Computed values

Task: estimate the GGA-PBEsol result for AuIn2 (No. 225) (at 8 GPa).
Answer: electron-phonon coupling parameter 0.295 and conduction-electron mean free path at 300 K 21.74 nm

Q: What does WC give for rock-salt TaC (Fm-3m) (remark: doubtful)?
A: The density of states N(E) averaged over approximately EF ± 0.4 eV is 0.303 states/eV per atom.

Task: estimate the GGA-PBE result for ordered SnTe0.5Se0.5 (No. 123).
Answer: volume per atom 30.4 Å³/atom

Task: estimate the GGA-PBEsol result for antifluorite Na2S (No. 225).
Answer: compression modulus 30 GPa
In experiments on it, the bulk modulus is 49.4 GPa (antifluorite).

Q: What does PBE0@PBE give for NaNbS2 (No. 194) (uniaxial ε_[0001] = -1.5%, ε⊥ = 0)?
A: The calculated bandgap is 1.67 eV.

Task: estimate the GGA-PBE result for ordered Nb0.5Ta0.5W (No. 123).
Answer: compression modulus 239 GPa

Task: estimate the GGA-PBEsol result for cubic BAs (No. 216).
Answer: Poisson's ratio νH in the Hill approximation 0.151, empirical Vickers hardness estimate 19.34 GPa, longitudinal sound velocity vl (polycrystalline) 7.731 km s⁻¹, isotropic aggregate VS 4.955 km s⁻¹ and Debye temperature from elastic constants 678.1 K
Experimentally, it has a Poisson's ratio of 0.22 (cubic), a microindentation hardness of 19 GPa and a Debye temperature of 800 K (zincblende).

Q: What does GGA-PBEsol give for InCl (No. 225)?
A: The average electron effective mass is 0.25 mₑ.

Q: What does GGA-PBEsol give for YGa2 (P6/mmm)?
A: The lattice parameter a is 4.160 Å, the lattice constant c is 4.046 Å, the calculated density is 6.253 g cm⁻³, the mean nearest-neighbor separation is 2.648 Å, the minimum distance from Y to its nearest neighbors is 3.140 Å and the longest Y–neighbour distance in the first coordination sphere is 3.140 Å.
As measured, it has a = 4.197, c = 4.094 Å (polycrystal, powder X-ray diffraction).

Q: What does GGA-PBE give for Lu2HfB6 (R-3m) (remark: doubtful: it includes the strain energy of another functional's geometry)?
A: The heat of formation is -0.79 eV atom⁻¹.

Q: What does GGA-PBEsol give for half-Heusler ScAuSn (remark: without LO-TO splitting)?
A: The maximum zone-center phonon frequency (no LO-TO splitting) is 208 cm-1.

Q: What does GGA-PBEsol give for AlB2-type YB2 (-1.5% equibiaxial strain in (10-10))?
A: The density of states N(E) averaged over approximately EF ± 0.2 eV is 0.328 states/eV per atom, the average vF is 5.926 10⁵ m/s, the direction-averaged Drude plasma frequency is 5.291 eV, the (ρλ)_avg over directions is 11.13 10⁻¹⁶ Ω m², the strain energy Es is 7.311 meV/atom and the mean biaxial stress (tension positive) is -6.815 GPa.

Task: estimate the GGA-PBEsol result for HfNbC2 (P-3m1).
Answer: heat of formation -0.34 eV atom⁻¹

Q: What does DFT-LDA give for RuWMo2 (No. 225)?
A: The volume per atom is 14.7 Å³/atom.

Task: estimate the DFT-LDA result for Ti2CN (P4/mmm) (on the lattice of Zr2CN).
Answer: C13 51.58 GPa, C33 148.5 GPa, C44 149.2 GPa, Poisson's ratio νH in the Hill approximation 0.091, longitudinal sound velocity vl (polycrystalline) 7.065 km s⁻¹ and isotropic aggregate VS 4.738 km s⁻¹
As measured, unstrained Ti2CN (alloy, Fm-3m) has a Poisson's ratio of 0.17 (sound velocity).

Task: estimate the PET-OMat-S (machine-learned potential) result for InGa2P2As (No. 156).
Answer: volume per atom 23.7 Å³/atom

Task: estimate the r²SCAN result for B2 RuAl (at 5 GPa).
Answer: electron-phonon coupling parameter 0.377 and conduction-electron mean free path at 300 K 9.320 nm

Q: What does HSE06@PBE give for ordered Na0.25Li1.75Se (No. 215)?
A: The calculated bandgap is 3.87 eV.

Q: What does GGA-PBE give for InB3N4 (No. 215)?
A: The compression modulus is 262 GPa.

Q: What does PET-OMAD-S (machine-learned potential) give for TiTaRu2 (No. 187)?
A: The heat of formation is -0.15 eV atom⁻¹.

Q: What does rev-vdW-DF2 give for beta-W-type Nb3In?
A: The density of states N(E) averaged over approximately EF ± 0.4 eV is 1.348 states/eV per atom.

Q: What does PET-OMAD-S (machine-learned potential) give for HfGeO4 (No. 109)?
A: The compression modulus is 211 GPa.
Measurements on HfGeO4 (I41/a) find a bulk modulus of 242 GPa (high-pressure angle-dispersive powder X-ray diffraction).

Q: What does GGA-PBE give for W (Im-3m)?
A: The C44 is 145.3 GPa, the Poisson's ratio νH in the Hill approximation is 0.291, the longitudinal sound velocity vl (polycrystalline) is 5.178 km s⁻¹, the isotropic aggregate VS is 2.809 km s⁻¹ and the Debye temperature from elastic constants is 369.6 K.
As measured, W (Im-3m) has a C44 of 153 GPa (single crystal), a Poisson's ratio of 0.284 (bcc, 293 K), a longitudinal speed of sound of 5220 m/s (298 K, annealed), a transverse speed of sound of 2890 m/s (298 K, annealed) and a Debye temperature of 400 K (bcc).

Q: What does GW (G0W0@PBEsol) give for zinc-blende AlAs (at 2 GPa)?
A: The calculated direct band gap is 3.132 eV.
Measurements on AlAs (F-43m) at ambient pressure find a smallest direct gap of 3.0 eV (300 K).

Task: estimate the PET-OMat-S+D3(BJ) (machine-learned potential) result for hexagonal La2O2S.
Answer: volume per atom 19.4 Å³/atom
Experiment gives it a volume of 19.70 Å³/atom (diffraction).

Task: estimate the GGA-PBEsol result for LiBaAs (No. 187) (at 1 GPa).
Answer: average electron effective mass 0.12 mₑ

Q: What does HSE06@PBE give for rock-salt CaS (No. 225)?
A: The calculated bandgap is 3.50 eV.
Experiment gives it a band gap of 4.4 eV (indirect).

Q: What does GGA-PBE give for RhPtAgAl3 (No. 99)?
A: The heat of formation is -0.68 eV atom⁻¹.

Q: What does Stillinger-Weber (force field) give for ordered CdS0.5Te0.5 (No. 115)?
A: The volume per atom is 29.1 Å³/atom.

Q: What does GGA-PBEsol give for O3-NaRhO2 (No. 166) (-3% equibiaxial strain in (0001))?
A: The average electron effective mass is 0.76 mₑ.

Q: What does revPBE+D3(BJ) give for GaAlN2 (P4/mmm) (-1.5% uniaxial strain along [110])?
A: The strain energy Es is 2.144 meV/atom and the uniaxial normal stress (compression negative) is -5.329 GPa.

Q: What does HSE06@PBE give for wurtzite ZnO (P63mc) (at 4 GPa)?
A: The calculated direct band gap is 2.647 eV.
Measurements on ZnO (P63mc) at ambient pressure find a band gap of 3.25 eV (direct).